HISS predicts that C15 MgZn2 has an electronic density of states near the Fermi level (within about 0.2 eV) of 0.193 states/eV per atom. HSE06 predicts that Au3 In2 Sc2 [R-3m] (at the lattice parameters of Sc2Rh3In2) has an electronic density of states near the Fermi level (within about 0.2 eV) of 0.449 states/eV per atom. r²SCAN gives ScSi2TaO8 [I-4] (remark: without LO-TO splitting) a highest Γ-point phonon frequency of 903 1/cm. HSE06 predicts that In3 Ni1 Pd2 [P-3m1] has a calculated band gap of 0.00 eV. HSE06 gives Be1 Mg1 Te3 Zn1 [P3m1] a mean atomic volume of 28.2 Å³/atom. PBEsol predicts that Co1 Fe1 Si4 [I422] has a mean atomic volume of 11.9 Å³/atom. PET-OMAD-S (machine-learned potential) predicts that C2 S1 Se1 Y4 [P-6m2] (remark: without LO-TO splitting) has a highest Γ-point phonon frequency of 511 1/cm. evGW0@r2SCAN predicts that O6 Se1 Sr1 Zr1 [P312] (at the lattice parameters of SrZrTeO6) has a calculated band gap of 4.16 eV. PBEsol predicts that Cd1 Cu2 S1 Se1 Si1 Te2 [Cm] has a calculated smallest direct gap of 0.292 eV. r²SCAN gives Pd5 Sn7 [I4mm] a mean atomic volume of 21.1 Å³/atom. HSE06 gives Ge1 Mg2 O6 Sn1 [R3] a calculated band gap of 5.01 eV. sX-LDA gives inverse spinel Mg2SnO4 [Imma] (remark: doubtful: it includes the strain energy of another functional's geometry) a ΔE relative to Fd-3m of -23.46 meV per atom. LDA predicts that GdCo2Ge2 [I4/mmm] (remark: not the ground state) has an electronic density of states near the Fermi level (within about 0.2 eV) of 0.727 states/eV per atom, a spin polarization ratio near the Fermi energy of 2.95 % and a maximum local spin moment of 6.892 μ_B. LDA gives Cd2 S3 Sn1 [P-3m1] a mean atomic volume of 20.3 Å³/atom. HSE06 predicts that B2 Rh2 Zn1 [I4/mmm] has a mean atomic volume of 10.8 Å³/atom. PBEsol gives Rh3Sn [Pm-3m] a min. optical phonon freq. at Γ (imag. as negative) of 124.6 1/cm, an electron-phonon coupling constant λ of 0.554 and an electron mean free path (EMFP) at room temperature of 3.796 nm. LDA gives Br1 F2 Na1 [P63/mmc] (-1.5% [0001] uniaxial strain) a calculated band gap of 1.42 eV. PBEsol predicts that Ba4 Bi4 In1 Tl3 [Cm] has a mean atomic volume of 38.6 Å³/atom. LDA gives Rh5 W3 [Amm2] an electronic density of states near the Fermi level (within about 0.4 eV) of 0.765 states/eV per atom. rev-vdW-DF2 gives Al1 S1 Sb1 Si1 [P3m1] a GH of 16.70 GPa, a Young's modulus (Voigt–Reuss–Hill average) of 41.91 GPa, an elastic constant C11 of 98.94 GPa, an elastic constant C12 of 23.14 GPa and an elastic constant C13 of 11.72 GPa. PBEsol+DMFT predicts that Fe3Ni3SbAs2 [P-62m] (remark: not the ground state) has a largest local d moment surviving at long times in the paramagnet of 2.082 μ_B and a maximum equal-time d-shell moment of 2.479 μ_B. PET-MAD-S 1.6 (machine-learned potential) predicts that tetragonal Ru2Ge3 (under 12 GPa pressure) has a mean atomic volume of 14.3 Å³/atom. In experiments on Ru2Ge3 (P-4c2) at ambient pressure, the volume is 14.76 Å³/atom (diffraction). PBEsol predicts that Ag2 Cu1 Te4 V1 [P-42m] (remark: doubtful) has an electron effective mass m* of 1.58 m_e. HSEsol predicts that LiSr2AgO4 [P4/mmm] (-1.5% uniaxial strain along [001]) has a calculated smallest direct gap of 2.462 eV, a strain energy per atom of 1.633 meV per atom and a uniaxial stress σ (positive in tension) of -2.621 GPa.